DFT results

At the r²SCAN level, tetragonal PdPtMoSi3 [P4mm] (at 20 GPa) shows a length of lattice vector a of 3.031 Å, a cell parameter along the c axis of 8.421 Å, a crystal density of 10.34 g/cc, a ⟨dNN⟩ of 2.524 Å and a mean Mo-site bond distance (CN = 8) of 2.513 Å. At the HSE06+D3 level, rhombohedral GaInSSe [R3m] ((0001) plane strained biaxially by +1.6%) shows a length of lattice vector a of 3.861 Å, a cell parameter along the c axis of 49.18 Å, a crystal density of 4.639 g/cc, a ⟨dNN⟩ of 2.506 Å, a shortest Ga nearest-neighbour distance of 2.419 Å and a distance from Ga to its farthest first-shell neighbor of 2.632 Å. At the r²SCAN level, Al6N3As2Sb [Cm] shows a length of lattice vector a of 11.94 Å, a lattice constant b of 3.533 Å, a cell parameter along the c axis of 10.22 Å, a crystal density of 4.019 g/cc, a ⟨dNN⟩ of 2.053 Å and a lattice parameter β (conventional cell) of 114.3 deg. According to GGA-PBEsol, tetragonal NiCoCaGe2 [I-4m2] has a length of lattice vector a of 3.964 Å, a cell parameter along the c axis of 10.12 Å, a crystal density of 6.331 g/cc and a ⟨dNN⟩ of 2.479 Å. At the GGA-PBEsol level, Sc5CoGa4 [P4/mmm] (-3% biaxial strain in the (001) plane) shows a length of lattice vector a of 3.106 Å, a cell parameter along the c axis of 17.84 Å, a crystal density of 5.431 g/cc, a ⟨dNN⟩ of 2.806 Å, a shortest Ga nearest-neighbour distance of 2.861 Å and a distance from Ga to its farthest first-shell neighbor of 3.709 Å. According to GGA-PBEsol, tetragonal BiFeCu [P4/nmm] (under uniaxial strain of -0.8% in the [001] direction) has a length of lattice vector a of 3.935 Å, a cell parameter along the c axis of 6.483 Å, a crystal density of 10.86 g/cc, a ⟨dNN⟩ of 2.622 Å, a shortest Cu nearest-neighbour distance of 2.524 Å and a distance from Cu to its farthest first-shell neighbor of 2.883 Å. According to GGA-PBEsol, orthorhombic NiIrFeV [Pmmm] ((001) plane strained biaxially by +1%) (remark: doubtful) has a length of lattice vector a of 3.628 Å, a lattice constant b of 3.683 Å, a cell parameter along the c axis of 3.616 Å, a crystal density of 12.30 g/cc, a ⟨dNN⟩ of 2.561 Å and a shortest V nearest-neighbour distance of 2.561 Å. At the HSE06 level, monoclinic AuKPSe3 [C2/m] (under uniaxial strain of +2.4% in the [100] direction) shows a length of lattice vector a of 12.80 Å, a lattice constant b of 7.336 Å, a cell parameter along the c axis of 8.194 Å, a crystal density of 4.790 g/cc, a ⟨dNN⟩ of 2.435 Å and a shortest Se nearest-neighbour distance of 2.134 Å. In experiments on AuKPSe3 (C2/m), a = 12.289, b = 7.21, c = 8.107 Å (single crystal, 298 K, single-crystal X-ray diffraction, on the paper's own axes). According to GGA-PBEsol, tetragonal Sn4CoFe [I422] has a length of lattice vector a of 6.316 Å, a cell parameter along the c axis of 5.375 Å, a crystal density of 9.133 g/cc and a ⟨dNN⟩ of 2.704 Å. According to r²SCAN, Sr [Im-3m] has a length of lattice vector a of 4.812 Å, a crystal density of 2.612 g/cc, a ⟨dNN⟩ of 4.167 Å, a shortest Sr nearest-neighbour distance of 4.167 Å and a distance from Sr to its farthest first-shell neighbor of 4.167 Å. In experiments on it, a = 4.85 Å (γ, bcc, high-temperature phase, stable above 813 K) and the density is 2.52 g/cm³ (γ, bcc, high-temperature phase, actual measurement temperature unclear). At the HSE06 level, rhombohedral TaLi7O6 [R3] shows a length of lattice vector a of 5.517 Å, a cell parameter along the c axis of 14.57 Å, a crystal density of 4.222 g/cc, a ⟨dNN⟩ of 1.917 Å, a shortest Ta nearest-neighbour distance of 1.980 Å and a distance from Ta to its farthest first-shell neighbor of 2.024 Å. According to HSE06, monoclinic Ga6PAs5 [C2] (under uniaxial strain of +1% in the [100] direction) has a length of lattice vector a of 12.75 Å, a lattice constant b of 5.624 Å, a cell parameter along the c axis of 7.991 Å, a crystal density of 5.045 g/cc, a ⟨dNN⟩ of 2.427 Å and a shortest As nearest-neighbour distance of 2.450 Å. According to HSE06+D3, rhombohedral C4Cl3CoO4Si [R3] has a length of lattice vector a of 10.02 Å, a cell parameter along the c axis of 8.971 Å, a crystal density of 1.952 g/cc, a ⟨dNN⟩ of 1.469 Å, a shortest O nearest-neighbour distance of 1.135 Å and a distance from O to its farthest first-shell neighbor of 1.142 Å. According to HSE06, antifluorite magnesium methanide has a length of lattice vector a of 5.412 Å, a crystal density of 2.541 g/cc, a ⟨dNN⟩ of 2.343 Å, a shortest C nearest-neighbour distance of 2.343 Å and a distance from C to its farthest first-shell neighbor of 2.343 Å. Experiment gives it a density of 2.503 g/cm³ (cubic). According to GGA-PBEsol, tetragonal MoVNb2 [P4/mmm] has a length of lattice vector a of 3.162 Å, a cell parameter along the c axis of 6.317 Å, a crystal density of 8.748 g/cc and a ⟨dNN⟩ of 2.734 Å. According to r²SCAN, Nb3Ir [Pm-3n] (+1% uniaxial strain along [111]) has a length of lattice vector a of 5.153 Å, a crystal density of 11.43 g/cc, a ⟨dNN⟩ of 2.650 Å, a shortest Ir nearest-neighbour distance of 2.869 Å, a distance from Ir to its farthest first-shell neighbor of 2.892 Å and an average strain perpendicular to the loading direction of -0.332 %. When unstrained Nb3Ir (A15, Pm-3n) is measured, a = 5.133 Å. When unstrained Nb3Ir (Pm-3n) is measured, the density is 11.52 g/cm³. At the r²SCAN level, monoclinic WPO4F [C2/c] ((001) plane strained biaxially by +1%) shows a length of lattice vector a of 7.115 Å, a lattice constant b of 7.976 Å, a cell parameter along the c axis of 7.413 Å, a crystal density of 5.260 g/cc, a ⟨dNN⟩ of 1.666 Å and a shortest W nearest-neighbour distance of 1.994 Å. According to r²SCAN, rhombohedral Nb5CN4 [R-3m] (at 3 GPa) has a length of lattice vector a of 3.123 Å, a cell parameter along the c axis of 38.24 Å, a crystal density of 8.212 g/cc, a ⟨dNN⟩ of 2.189 Å, a shortest N nearest-neighbour distance of 2.185 Å and a distance from N to its farthest first-shell neighbor of 2.277 Å. At the r²SCAN level, Ni2B [I4/mcm] (+0.5% uniaxial strain along [001]) shows a length of lattice vector a of 4.922 Å, a cell parameter along the c axis of 4.235 Å, a crystal density of 8.299 g/cc, a ⟨dNN⟩ of 2.113 Å, a shortest Ni nearest-neighbour distance of 2.113 Å and a distance from Ni to its farthest first-shell neighbor of 2.695 Å. Experimentally, unstrained Ni2B (CuAl2 type (C16), I4/mcm) has a = 4.99, c = 4.245 Å (X-ray diffraction). Experimentally, unstrained Ni2B (tetragonal, I4/mcm) has a density of 8.05 g/cm³ (theoretical density from lattice). According to r²SCAN, Al2F3 [C2/m] (remark: doubtful: two programs disagree under PBEsol) has a length of lattice vector a of 13.65 Å. At the r²SCAN level, cubic CuAu3 [Pm-3m] shows a length of lattice vector a of 4.013 Å, a crystal density of 16.81 g/cc, a ⟨dNN⟩ of 2.838 Å, a shortest Cu nearest-neighbour distance of 2.838 Å and a distance from Cu to its farthest first-shell neighbor of 2.838 Å. In experiments on it, a = 3.985 Å (cP4). At the HSE06 level, orthorhombic bismuth tungsten oxide [Aea2] ((100) plane strained biaxially by +2%) shows a length of lattice vector a of 5.447 Å, a lattice constant b of 17.02 Å, a cell parameter along the c axis of 5.655 Å, a crystal density of 8.839 g/cc, a ⟨dNN⟩ of 1.955 Å and a shortest O nearest-neighbour distance of 1.776 Å. In experiments on Bi2WO6 (Aea2), a = 5.461 Å (nanostructure, powder XRD, on the paper's own axes). In experiments on unstrained Bi2WO6 (Pca21), the density is 9.5 g/cm³. At the r²SCAN level, TaCu5 [P-62m] shows a length of lattice vector a of 4.488 Å, a cell parameter along the c axis of 4.346 Å, a crystal density of 10.93 g/cc, a ⟨dNN⟩ of 2.576 Å, a shortest Ta nearest-neighbour distance of 2.591 Å and a distance from Ta to its farthest first-shell neighbor of 2.658 Å. At the GGA-PBEsol level, cubic FeMnSi2 [Fm-3m] shows a length of lattice vector a of 5.497 Å, a crystal density of 6.678 g/cc and a ⟨dNN⟩ of 2.380 Å. According to r²SCAN, trigonal Zn5PbS6 [P3m1] has a length of lattice vector a of 3.849 Å, a cell parameter along the c axis of 20.11 Å, a crystal density of 4.676 g/cc and a ⟨dNN⟩ of 2.371 Å. At the HSE06 level, monoclinic Cd6S2Se3Te [Cm] shows a length of lattice vector a of 16.01 Å, a lattice constant b of 4.335 Å, a cell parameter along the c axis of 10.32 Å, a crystal density of 5.306 g/cc, a ⟨dNN⟩ of 2.612 Å and a lattice parameter β (conventional cell) of 105.4 deg. At the r²SCAN level, delafossite CoPdO2 [R-3m] shows a length of lattice vector a of 2.830 Å, a cell parameter along the c axis of 17.77 Å, a crystal density of 7.980 g/cc and a ⟨dNN⟩ of 1.922 Å. In experiments on it, a = 2.83, c = 17.73 Å (3R delafossite, 300 K). According to r²SCAN, Y2Pt6Al [C2/m] (+0.75% biaxial strain in the (001) plane) has a length of lattice vector a of 9.672 Å, a lattice constant b of 5.621 Å, a cell parameter along the c axis of 6.200 Å, a crystal density of 13.99 g/cc, a ⟨dNN⟩ of 2.587 Å and a shortest Y nearest-neighbour distance of 2.968 Å. According to HSE06, alpha-elemental boron ((11-20) plane strained biaxially by +0.8%) has a length of lattice vector a of 4.904 Å, a cell parameter along the c axis of 12.60 Å, a crystal density of 2.476 g/cc, a ⟨dNN⟩ of 1.723 Å, a shortest B nearest-neighbour distance of 1.676 Å and a distance from B to its farthest first-shell neighbor of 2.019 Å. When unstrained B (black) is measured, the density is 2.34 g/cm³. When unstrained B (α-rhombohedral, R-3m) is measured, a = 4.91, c = 12.57 Å. According to r²SCAN, CoNi3SiGe [P3m1] (at 3 GPa) has a length of lattice vector a of 3.889 Å, a cell parameter along the c axis of 4.960 Å, a crystal density of 8.579 g/cc, a ⟨dNN⟩ of 2.313 Å, a shortest Co nearest-neighbour distance of 2.436 Å and a distance from Co to its farthest first-shell neighbor of 2.616 Å. According to r²SCAN, L12 PtFe3 ((111) plane strained biaxially by -0.5%) has a length of lattice vector a of 3.745 Å, a crystal density of 11.46 g/cc, a ⟨dNN⟩ of 2.633 Å, a shortest Fe nearest-neighbour distance of 2.633 Å, a distance from Fe to its farthest first-shell neighbor of 2.663 Å and a strain along the (111) plane normal of 1.204 %. When unstrained PtFe3 (Pm-3m) is measured, a = 3.87 Å (diffraction). At the r²SCAN level, monoclinic TiBaS4 [C2/c] ((100) plane strained biaxially by -1%) shows a length of lattice vector a of 7.090 Å, a lattice constant b of 16.64 Å, a cell parameter along the c axis of 5.642 Å, a crystal density of 3.143 g/cc, a ⟨dNN⟩ of 2.326 Å and a shortest S nearest-neighbour distance of 2.063 Å.